{"compound": "NbMoC₂", "space_group": "P6̄m2", "method": "r²SCAN+D3(BJ)-ATM", "volume per atom [Å³/atom]": 10.9}
{"compound": "anticotunnite Mg₂Si", "system": "P = 8 GPa", "method": "PBEsol", "volume per atom [Å³/atom]": 17.4, "measured": "Mg2Si (Fm-3m) at ambient pressure: volume 21.34 Å³/atom (diffraction)"}
{"compound": "MgMnMo2O8", "space_group": "P2", "method": "PBEsol", "calculated electronic band gap [eV]": 0.36}
{"compound": "La₄O₃", "space_group": "I4/mmm", "method": "HSE06", "remark": "doubtful: it includes the strain energy of another functional's geometry", "E_form [eV per atom]": -2.46}
{"compound": "Ti₄Ir₂Co₄NiPtAl₄", "space_group": "I4̄2m", "system": "-2% strain applied along the [001] axis", "method": "PBEsol", "net spin moment [μB per atom]": 0.13}
{"compound": "ZrNi2Ge3", "space_group": "I4/mmm", "method": "r²SCAN", "a-axis lattice constant [Å]": 3.917, "unit-cell edge length c [Å]": 23.89, "density ρ [g/cm3]": 7.727, "mean nearest-neighbour distance [Å]": 2.398}
{"compound": "RuSi2", "space_group": "P4/mmm", "method": "WC", "E_form [eV per atom]": -0.44, "measured": "RuSi2 (phase not stated): formation enthalpy -0.231 eV/atom (298 K)"}
{"compound": "PrRhNiGeSb", "space_group": "P4/nmm", "method": "PBEsol+DMFT", "remark": "4f levels left out", "calculated electronic band gap [eV]": 0.00}
{"compound": "CrFe₅Al₂", "space_group": "I4/mmm", "system": "+2.4% strain applied along the [001] axis", "method": "PET-OMat-S (machine-learned potential)", "total energy per atom referenced to zero strain [meV per atom]": 2.854, "longitudinal stress in uniaxial tension (+) or compression (−) [GPa]": 2.978}
{"compound": "PdAgZnAl", "space_group": "P4̄3m", "method": "PBEsol", "volume per atom [Å³/atom]": 14.7}
{"compound": "Ag7Au", "space_group": "C2/m", "system": "on the lattice of Ag7Cu", "method": "r²SCAN+rVV10", "calculated electronic band gap [eV]": 0.00}
{"compound": "C₆H₂₃N₃NiO₇S", "space_group": "P1̄", "method": "rVV10", "net spin moment [μB per atom]": 0.05}